Computed values

GGA-PBEsol predicts that ZrNb2MoN4 (space group P2/m) (+0.8% uniaxial strain along [010]) has a volume of 10.8 Å³ per atom.
r²SCAN gives Ba₂TiPbO₆ (space group Amm2) a mean electron effective mass of 0.50 electron masses.
GGA-PBEsol predicts that WMoO₆ (space group P2₁) (+1% uniaxial strain along [100]) (remark: doubtful) has a hole mass (harmonic mean over directions) of 1.881 m_e.
r²SCAN gives BaScBO₃F₂ (space group P-62c) a bulk modulus of 69 GPa.
GFN1-xTB (tight binding) gives MnP-type NiSi (space group Pnma) (+3% biaxial strain in the (001) plane) (remark: doubtful: it relaxed to a cell whose proportions differ from the given one's by over 8%) a volume of 14.3 Å³ per atom. In experiments on unstrained NiSi (Pnma), the volume is 12.15 Å³/atom (diffraction).
GGA-PBE predicts that Hg2ZnTe3 (space group C2) (-0.5% uniaxial strain along [100]) has an energy relative to the unstrained cell of 0.062 meV/atom and a uniaxial stress, positive in tension of -0.134 GPa.
GFN1-xTB (tight binding) gives Ga₃AlO₆ (space group R3) (+1.6% biaxial strain in the (0001) plane, other dimensions held) an energy relative to the unstrained cell of 5.648 meV/atom and a mean in-plane stress, positive in tension of 5.308 GPa.
GGA-PBEsol predicts that Zn2GaAl3O8 (space group Cm) (+0.8% biaxial strain in the (100) plane) has a calculated smallest direct gap of 2.253 eV.
GGA-PBE gives W₂MoGeSi₅ (space group Cm) (-1% uniaxial strain along [010]) a volume of 13.8 Å³ per atom.
r²SCAN gives α-rhombohedral B (-0.75% uniaxial strain along [1-100]) a calculated band gap of 1.53 eV. In the lab, unstrained B (β, R-3m) shows a band gap of 1.5 eV (300 K).
GGA-PBEsol gives LiBiZr₂O₆ (space group R3) a formation energy of -2.66 eV per atom.
revTPSS predicts that W₃Mo₂ (space group Fmmm) (+2% biaxial strain in the (001) plane, other dimensions held) has a density of states within about 0.2 eV of the Fermi level of 0.508 states/eV per atom.
PET-OMat-S+D3(BJ) (machine-learned potential) gives Ga₇AlP₂As₆ (space group R3) (+1.2% biaxial strain in the (0001) plane) an energy relative to the unstrained cell of 2.817 meV/atom and a mean in-plane stress, positive in tension of 1.756 GPa.
MACE-MPA-0 (machine-learned potential) predicts that K₂PdO₂ (space group Immm) has a formation energy of -1.12 eV per atom.
HSE gives In₃B₂N₅ (space group R3m) a calculated band gap of 1.38 eV.
LDA gives AlB2-type HfB₂ (space group P6/mmm) (+2.4% biaxial strain in the (0001) plane, other dimensions held) a calculated band gap of 0.00 eV. Experiment gives unstrained HfB2 (P6/mmm) a band gap of 0 eV (a metal, no gap).